r²SCAN gives orthorhombic RuAgO3 (space group Pmmm, no. 47) a lattice parameter along the a axis of 3.074 Å, a lattice parameter b of 3.636 Å, a unit-cell edge length c of 5.347 Å, a density of 7.140 g/cm3 and a nearest-neighbor distance averaged over all atoms of 1.990 Å. HSE06 gives monoclinic K2Li2HfSe4 (space group C2/m, no. 12) a lattice parameter along the a axis of 14.98 Å, a lattice parameter b of 4.032 Å, a unit-cell edge length c of 7.738 Å, a density of 4.443 g/cm3, a nearest-neighbor distance averaged over all atoms of 2.689 Å and a conventional unit-cell parameter β of 110.3 deg. HSE06 predicts that AgInTe2 (space group I-42d) (at 1 GPa) has a lattice parameter along the a axis of 6.482 Å, a unit-cell edge length c of 12.73 Å, a density of 5.937 g/cm3, a nearest-neighbor distance averaged over all atoms of 2.787 Å, a shortest Ag nearest-neighbour distance of 2.785 Å and a maximum distance from Ag to its first-shell neighbors of 2.785 Å. In experiments on AgInTe2 (chalcopyrite, I-42d) at ambient pressure, a = 6.43, c = 12.64 Å (polycrystal, X-ray powder diffraction) and the density is 6.12 g/cm³ (X-ray). r²SCAN gives β1-Cu3Al (space group Fm-3m) (+1% biaxial strain in the (111) plane) a lattice parameter along the a axis of 5.813 Å, a density of 7.359 g/cm3, a nearest-neighbor distance averaged over all atoms of 2.493 Å, a shortest Cu nearest-neighbour distance of 2.493 Å, a maximum distance from Cu to its first-shell neighbors of 2.525 Å and an εzz (z normal to the (111) plane) of -0.409 %. Experimentally, unstrained Cu3Al (β1, Fm-3m) has a = 5.84 Å (unstable phase, about 300 C). r²SCAN predicts that Pb2SnS2Te (space group P-3m1) (at 6 GPa) has a lattice parameter along the a axis of 4.189 Å, a unit-cell edge length c of 10.20 Å, a density of 7.763 g/cm3, a nearest-neighbor distance averaged over all atoms of 2.915 Å, a shortest Sn nearest-neighbour distance of 2.849 Å and a maximum distance from Sn to its first-shell neighbors of 2.849 Å. PBEsol predicts that tetragonal MnNi5P (space group P4/mmm, no. 123) has a lattice parameter along the a axis of 3.551 Å, a unit-cell edge length c of 6.174 Å, a density of 8.092 g/cm3 and a nearest-neighbor distance averaged over all atoms of 2.293 Å. r²SCAN gives tetragonal Au2InBi2Sb (space group P-4m2, no. 115) a lattice parameter along the a axis of 4.864 Å, a unit-cell edge length c of 6.880 Å, a density of 10.70 g/cm3, a nearest-neighbor distance averaged over all atoms of 2.970 Å and a mean bond length at the Bi site for 4-fold coordination of 2.979 Å. r²SCAN predicts that monoclinic ordered Sn0.25Si0.75 (space group P2/m, no. 10) has a lattice parameter along the a axis of 6.670 Å, a lattice parameter b of 4.026 Å, a unit-cell edge length c of 6.969 Å, a density of 3.602 g/cm3, a nearest-neighbor distance averaged over all atoms of 2.409 Å and a conventional unit-cell parameter β of 90.28 deg. r²SCAN predicts that monoclinic VNi5 (space group C2/m, no. 12) (uniaxially strained by +0.5% along [001]) has a lattice parameter along the a axis of 7.894 Å, a lattice parameter b of 3.444 Å, a unit-cell edge length c of 5.002 Å, a density of 8.897 g/cm3, a nearest-neighbor distance averaged over all atoms of 2.446 Å and a shortest Ni nearest-neighbour distance of 2.446 Å. r²SCAN gives K3VO4 (space group I-42m) (+1% biaxial strain in the (001) plane) a lattice parameter along the a axis of 5.651 Å, a unit-cell edge length c of 10.11 Å, a density of 2.388 g/cm3, a nearest-neighbor distance averaged over all atoms of 2.069 Å, a shortest O nearest-neighbour distance of 1.721 Å and a maximum distance from O to its first-shell neighbors of 1.721 Å. Experiment gives unstrained K3VO4 (β, I-42m) a = 5.93, c = 8.11 Å (powder, X-ray diffraction). r²SCAN predicts that ε-Ti2N (space group P42/mnm) has a lattice parameter along the a axis of 4.935 Å, a unit-cell edge length c of 3.023 Å, a density of 4.950 g/cm3, a nearest-neighbor distance averaged over all atoms of 2.072 Å and a mean bond length at the Ti site for 3-fold coordination of 2.072 Å. Experiment gives Ti2N (P42/mnm) a = 4.945, c = 3.034 Å (rutile) and a density of 4.91 g/cm³ (X-ray density). r²SCAN predicts that tetragonal Mn2C (space group I4/mcm, no. 140) has a lattice parameter along the a axis of 5.008 Å, a unit-cell edge length c of 4.514 Å, a density of 7.151 g/cm3, a nearest-neighbor distance averaged over all atoms of 2.169 Å and a mean bond length at the C site for 10-fold coordination of 2.187 Å. r2SCAN+D3(BJ) predicts that monoclinic SO3 (sulfur(VI) oxide) (space group P21/c, no. 14) ((010)-plane biaxial strain: +1%) has a lattice parameter along the a axis of 6.156 Å, a lattice parameter b of 4.041 Å, a unit-cell edge length c of 9.044 Å, a density of 2.515 g/cm3, a nearest-neighbor distance averaged over all atoms of 1.463 Å and a shortest O nearest-neighbour distance of 1.408 Å. In the lab, SO3 (P21/c) shows a = 6.2, b = 4.06, c = 9.31 Å (X-ray diffraction, on the paper's own axes). In the lab, unstrained SO3 (asbestos-like form, P21/c) shows a density of 2.42 g/cm³. PBEsol gives galena (lead monosulfide) ((111)-plane biaxial strain: -1%) a lattice parameter along the a axis of 5.885 Å, a density of 7.799 g/cm3, a nearest-neighbor distance averaged over all atoms of 2.943 Å, a shortest S nearest-neighbour distance of 2.943 Å, a maximum distance from S to its first-shell neighbors of 2.943 Å and an εzz (z normal to the (111) plane) of 1.085 %. Experimentally, unstrained PbS (Fm-3m) has a density of 7.59 g/cm³ (298 K). Experimentally, unstrained PbS (galena, Fm-3m) has a = 5.936 Å. r2SCAN+D3(BJ) predicts that trigonal InGa2TeSe2 (space group P3m1, no. 156) ((0001)-plane biaxial strain: +1.2%) has a lattice parameter along the a axis of 4.001 Å, a unit-cell edge length c of 24.70 Å, a density of 5.235 g/cm3, a nearest-neighbor distance averaged over all atoms of 2.572 Å, a shortest Te nearest-neighbour distance of 2.642 Å and a maximum distance from Te to its first-shell neighbors of 2.645 Å. r²SCAN predicts that MgZnCd2Te4 (space group Cm) (-3% biaxial strain in the (010) plane) has a lattice parameter along the a axis of 14.62 Å, a lattice parameter b of 4.662 Å, a unit-cell edge length c of 7.636 Å, a density of 5.342 g/cm3, a nearest-neighbor distance averaged over all atoms of 2.702 Å and a shortest Cd nearest-neighbour distance of 2.794 Å. r²SCAN predicts that tetragonal CuAu2AsSe4 (space group I-42m, no. 121) has a lattice parameter along the a axis of 5.659 Å, a unit-cell edge length c of 12.07 Å, a density of 7.289 g/cm3 and a nearest-neighbor distance averaged over all atoms of 2.455 Å. HSE06 gives orthorhombic In2GaBAs4 (space group Pmm2, no. 25) a lattice parameter along the a axis of 3.960 Å, a lattice parameter b of 7.949 Å, a unit-cell edge length c of 5.807 Å, a density of 5.540 g/cm3, a nearest-neighbor distance averaged over all atoms of 2.331 Å and a mean bond length at the In site for 4-fold coordination of 2.597 Å. r2SCAN+D3(BJ) predicts that rhombohedral TeSe2 (space group R-3m, no. 166) ((0001)-plane biaxial strain: +2%) has a lattice parameter along the a axis of 4.013 Å, a unit-cell edge length c of 18.40 Å, a density of 5.543 g/cm3, a nearest-neighbor distance averaged over all atoms of 2.831 Å, a shortest Te nearest-neighbour distance of 2.831 Å and a maximum distance from Te to its first-shell neighbors of 2.831 Å. r²SCAN predicts that trigonal RbHgBiBr6 (space group P312, no. 149) has a lattice parameter along the a axis of 7.377 Å, a unit-cell edge length c of 7.501 Å, a density of 4.577 g/cm3, a nearest-neighbor distance averaged over all atoms of 2.908 Å and a mean bond length at the Br site for 2-fold coordination of 2.857 Å. r²SCAN gives rhombohedral ordered Sn0.3Ge0.1Si0.6 (space group R3m, no. 160) a lattice parameter along the a axis of 4.101 Å, a unit-cell edge length c of 50.51 Å, a density of 4.044 g/cm3 and a nearest-neighbor distance averaged over all atoms of 2.453 Å. r²SCAN predicts that trigonal CdZn5S4Te2 (space group P3m1, no. 156) has a lattice parameter along the a axis of 4.040 Å, a unit-cell edge length c of 19.90 Å, a density of 4.858 g/cm3 and a nearest-neighbor distance averaged over all atoms of 2.422 Å. r²SCAN predicts that orthorhombic NbNi3 (space group Pmmn, no. 59) ((010)-plane biaxial strain: +1.6%) has a lattice parameter along the a axis of 4.282 Å, a lattice parameter b of 5.007 Å, a unit-cell edge length c of 4.584 Å, a density of 9.090 g/cm3, a nearest-neighbor distance averaged over all atoms of 2.503 Å and a shortest Nb nearest-neighbour distance of 2.509 Å. Measurements on NbNi3 (Pmmn) find a = 4.25, b = 5.11, c = 4.54 Å (diffraction, on the paper's own axes). r²SCAN gives tetragonal YRu2Ga2B (space group P4/mmm, no. 123) a lattice parameter along the a axis of 4.158 Å, a unit-cell edge length c of 5.410 Å, a density of 7.833 g/cm3 and a nearest-neighbor distance averaged over all atoms of 2.314 Å.